- proustite (Ag3AsS3): DFT (r2SCAN) atomic volume 21.7 Å3/atom [measured: volume = 20.98 Å³/atom (diffraction)]